Computed values

Crystal  Space group  Case  Method  V/N [A^3/atom]  lab value
MoAs  P-6m2, no. 187  -1% uniaxial strain along [0001]  rMS-RPBEl  15.9  -
Mn2RhB2  Cmmm, no. 65  -  DFT (PBEsol)  9.3  -
Zr4ZnInN2  P-6m2, no. 187  -  SevenNet-0 (machine-learned potential)  17.1  -
Al5N2P2As  R3m, no. 160  -  r2SCAN meta-GGA  16.6  -
Zn2Al2Se5  P-3m1, no. 164  -  SevenNet-l3i5+D3(BJ) (machine-learned potential)  22.2  -
Ba2PdH4  I4/mmm, no. 139  -  DFT-LDA  16.3  -
In3NAsSb  P3m1, no. 156  -  DFT (PBEsol)  25.4  -
rutile GeO2  P4_2/mnm, no. 136  +1% biaxial strain in the (110) plane  PET-OMAD-S (machine-learned potential)  9.6  unstrained GeO2 (P42/mnm): volume 9.20 Å³/atom (diffraction)